DFT results

| formula | symmetry | case | theory | remark | result | experiment |
|---|---|---|---|---|---|---|
| Cs₃ZnCl₅ | I4/mcm, No. 140 | -1.5% uniaxial strain along [110] | GGA-PBE | - | electron effective mass m* 0.43 m_0 | - |
| BaNi2PbSi | I4mm | on the lattice of BaNi2GeSi | GGA-PBE | - | average nearest-neighbor distance ⟨d_NN⟩ 2.527 angstrom; average of the 4 shortest interatomic distances from the Pb site 2.581 angstrom | - |
| Al₃P₂As | I4̄m2, No. 119 | - | PET-OMat-S (machine-learned potential) | - | V/N 21.7 Å^3/atom | - |
| Al₃PAs₂ | Imm2, No. 44 | - | GFN1-xTB (tight binding) | without LO-TO splitting | maximum zone-center phonon frequency (no LO-TO splitting) 404 cm^-1 | - |
| ZrWSe5 | I4mm | at 1.5 GPa | GGA-PBE | - | volumetric change -3.944 % | - |
| alpha-trigermanium tetranitride | - | +1% biaxial strain in the (0001) plane, other dimensions held | LDA | without LO-TO splitting | maximum zone-center phonon frequency (no LO-TO splitting) 877 cm^-1 | unstrained Ge3N4 (Fd-3m): highest zone-centre phonon = 856 cm⁻¹ (powder, Raman spectroscopy) |
| Ba₂ZrHfO₆ | P4/mmm, No. 123 | - | GGA-PBEsol | - | V/N 14.5 Å^3/atom | - |
| MgAl₂HfO₆ | P4/mmm, No. 123 | - | HSE06@PBE | - | theoretical energy gap 3.75 eV | - |